Computed values

## calcium magnesium selenide CaMgSe2 (P4/mmm, no. 123)
DFT (PBEsol) results
bulk modulus B_0: 57 GPa

## Ga2CO (R3m), (11-20) surface, 8.2 Å film
DFT (r2SCAN) results
surface energy: 1.26 J/m²

## magnesium zinc oxide MgZn3O4 (Cm, no. 8), Mn dopant on a Zn site (Mn_Zn) (site 1 of 3), (11-20)-oriented, in-plane biaxial strain of -2.4%, 1 of 12 sites doped
hybrid DFT (HSE06) results
remark: doubtful: the step to a band edge, which was taken from another method's bands, may not hold here
theoretical largest gap near E_F: 1.622 eV
theoretical energy of the lowest unoccupied state relative to the highest occupied state: 1.622 eV
measured: Mg0.25Zn0.75O (alloy, wurtzite, P63mc): band gap = 3.8 eV (film, 300 K, optical absorption)

## mercury zinc telluride Hg2ZnTe3 (C2, no. 5), neutral missing Hg atom (v_Hg), 24-atom supercell, -2% in-plane biaxial strain, (100)-oriented in the ordered crystal's frame, pure-element reservoirs
DFT (PBEsol) results
defect formation energy: 1.13 eV